Within DFT (r2SCAN), the W<sub>Nb</sub> defect in ordered Ta<sub>0.5</sub>Nb<sub>0.5</sub>Mo<sub>3</sub> (P4/mmm, #123) (1 in 4) is found to have a density of electronic states g(E) within roughly 0.4 eV on either side of the Fermi level of 0.467 states/eV per atom. The (010) facet of Rb<sub>5</sub>H<sub>3</sub>Cl<sub>2</sub> (C2/m, #12) (6.5 Å film) was studied in hybrid DFT (HSE06), where its slab thickness d between the centres of the outermost atoms equals 5.340 angstrom and its shortest interatomic contact equals 2.766 angstrom. Ni substituting for Fe (next to 4 Al and 8 Fe) in Fe6GaAl (P4/mmm) (16.7% Ni) was studied in DFT (r2SCAN), where its lattice constant a equals 3.550 angstrom, its c-axis length equals 7.622 angstrom, its mean distance between the dopant and its 12 nearest neighbours equals 2.568 angstrom and its volumetric strain based on volume per atom equals -0.635 %. In experiments on HfTiO4 (orthorhombic alpha-PbO2 type, disordered, Pbcn), the formation enthalpy is -2034 kJ/mol (powder, 298 K, oxide-melt solution calorimetry with tabulated oxide enthalpies). Within SevenNet-l3i5 (machine-learned potential), ordered Hf<sub>0.5</sub>Ti<sub>0.5</sub>O<sub>2</sub> (I4<sub>1</sub>md, #109) is found to have a heat of formation of -3.3 eV per atom. hexagonal bromide of Millon's base was studied in hybrid DFT (HSE06), where its theoretical largest eigenvalue gap in the neighborhood of the Fermi level equals 2.063 eV and its theoretical energy gap between occupied and unoccupied states equals 2.063 eV. Within BLYP, GaZn<sub>2</sub>AlNi<sub>3</sub> (C2/m, #12) (remark: doubtful: it includes the strain energy of another functional's geometry) is found to have a heat of formation of -0.3 eV per atom. Within DFT (r2SCAN), the Pt<sub>Si</sub> (q = 0) defect (site 4 of 8) in NiPtTi<sub>6</sub>Si<sub>8</sub> (Pm, #6) (32-atom cell) is found to have an average outward movement of the atoms coordinating the defect site of 0.039 angstrom and a displacement d<sub>max</sub> of the most displaced host atom of 0.187 angstrom. A 2D sheet of Y<sub>2</sub>CI<sub>2</sub> (P-3m1, #164) (2 layers) was studied in HSE12s+SOC, where its theoretical band gap equals 0.9 eV. Nb-site vanadium in niobium diarsenide (C2/m, #12) (1 in 16) was studied in HISS+SOC, where its theoretical energy gap between occupied and unoccupied states equals 0.029 eV. Within DFT (r2SCAN), Ga substituting for Se in EuSeO3Cl (Pnma) (1 in 4) is found to have a total magnetic moment per cell of 23 Bohr magnetons. Within PET-OMat-S (machine-learned potential), Ni substituting for Co (next to 10 Co and 2 Hf) in HfCo8 (I4/mmm) (1 in 24) is found to have a substitutional energy of -0.1 eV. Within HSE06+D3(BJ), the Se<sub>Te</sub> defect in GeBiTe<sub>3</sub> (P-31m, #162) (1 in 18) is found to have a theoretical largest eigenvalue gap in the neighborhood of the Fermi level of 0.927 eV and a theoretical energy gap between occupied and unoccupied states of 0.927 eV. BaSr2Mg2As4 (C2/m) was studied in TPSS (remark: doubtful: it includes the strain energy of another functional's geometry), where its heat of formation equals -1.0 eV per atom. Within EV93, the (110) surface of MgNi2H3 (Cmce) (9.9 Å film) is found to have a theoretical band gap of 0.0 eV. La2PtSn2 (C2/m) was studied in hybrid DFT (HSE06) (remark: doubtful: it includes the strain energy of another functional's geometry), where its heat of formation equals -1.1 eV per atom. Within DFT (r2SCAN), the Co<sub>Ni</sub> defect in InNiZrSe<sub>3</sub> (Cmcm, #63) (1 in 6) (remark: doubtful: the cells may differ in a second way, such as a distortion that only some of them made, so their differences needn't come from the stated change) is found to have a density of electronic states g(E) within roughly 0.4 eV on either side of the Fermi level of 0.349 states/eV per atom. Within PBEsol+DMFT, FeRh4AuGa2 (P4/mmm) is found to have a theoretical band gap of 0.0 eV. Hf2AsP (R-3m) was studied in DFT-PBEsol, where its elastic tensor component C<sub>13</sub> equals 110.8 GPa, its elastic tensor component C<sub>33</sub> equals 210.5 GPa, its elastic tensor component C<sub>44</sub> equals 119.5 GPa, its ν<sub>H</sub> equals 0.273, its longitudinal sound velocity v<sub>l</sub> (polycrystalline) equals 4.815 km/s and its shear sound speed (polycrystalline) equals 2.692 km/s. The Si<sub>Ga</sub> defect (site 1 of 2) in ordered Ga<sub>0.5</sub>Al<sub>0.5</sub>N (Cm, #8) (12.5% Si) was studied in DFT-PBEsol, where its theoretical largest eigenvalue gap in the neighborhood of the Fermi level equals 2.859 eV and its theoretical energy gap between occupied and unoccupied states equals 0.000 eV. The (10-10) facet of Ga<sub>3</sub>RuZr<sub>2</sub> (P6<sub>3</sub>/mmc, #194) (4.5 Å film) was studied in DFT-PBEsol, where its workfunction equals 3.6 eV. The Vac<sub>V</sub> (q = 0) defect (site 2 of 2) in GaCrV<sub>2</sub>O<sub>6</sub> (R3, #146) (40-atom cell, from the pure elements) was studied in DFT (r2SCAN), where its E<sub>form</sub> equals 3.8 eV. SnBGe<sub>10</sub> (P1, #1) (far pair) was studied in DFT-PBEsol (remark: doubtful), where its pair interaction energy (negative = attractive) equals 0.112 eV. The (101) facet of Pd<sub>2</sub>La<sub>2</sub>O<sub>5</sub> (P4<sub>2</sub>/m, #84) (8.5 Å film) was studied in WC, where its electron affinity (EA) equals 3.8 eV. Within optB86b-vdW, the (100) facet of PbSr<sub>4</sub>S<sub>5</sub> (I4/mmm, #139) (8.4 Å film) (remark: doubtful: it includes the strain energy of another functional's geometry) is found to have a specific surface energy of 0.9 J m-2. Within PET-OMat-S (machine-learned potential), VAgAl2 (P4/mmm) is found to have an elastic tensor component C<sub>44</sub> of 41.44 GPa, a ν<sub>H</sub> of 0.347, a longitudinal sound velocity v<sub>l</sub> (polycrystalline) of 5.487 km/s, a shear sound speed (polycrystalline) of 2.658 km/s and a Debye temperature Θ<sub>D</sub> from the average sound velocity of 357.2 K. Within PET-OMat-S (machine-learned potential), a neutral Cr-on-Al antisite (next to 12 Al) in CrAl7 (Fm-3m) (32-atom cell, Al-rich) is found to have an E<sub>form</sub> of -0.9 eV. Within r²SCAN+D3(BJ)-ATM, the Pd<sub>Sn</sub> defect in ζ′-SnAu<sub>5</sub> (1 in 4) (remark: doubtful) is found to have a substitutional energy of 0.0 eV. Within hybrid DFT (HSE06), the V<sub>As</sub> (q = 0) defect in Au<sub>5</sub>MgAs (P4/mmm, #123) (28-atom cell, from the pure elements) (remark: doubtful: it includes the strain energy of another functional's geometry) is found to have an E<sub>form</sub> of 0.0 eV. Co<sub>7</sub>Rh<sub>6</sub>Ir (P3m1, #156) was studied in OFR2, where its density of electronic states g(E) within roughly 0.4 eV on either side of the Fermi level equals 1.191 states/eV per atom, its spin polarization near the Fermi level equals -9.25 % and its maximum site-projected spin moment equals 1.880 Bohr magnetons. Within DFT (r2SCAN), Nb substituting for Ti in C15 TiCo2 (Fd-3m) (1 in 8) is found to have a density of electronic states g(E) within roughly 0.4 eV on either side of the Fermi level of 1.334 states/eV per atom. Within DFT-PBEsol, SrTl2AsP (P1) is found to have an alloy formation enthalpy from the R-3m parent compounds SrTl<sub>2</sub>As<sub>2</sub> and SrTl<sub>2</sub>P<sub>2</sub> of 2.513 meV per atom. Within DFT-PBEsol, the In<sub>Sn</sub> defect (site 1 of 2) in Sn<sub>2</sub>ZnMgAs<sub>4</sub> (I-4, #82) (1 in 10) is found to have a substitutional energy of 0.4 eV.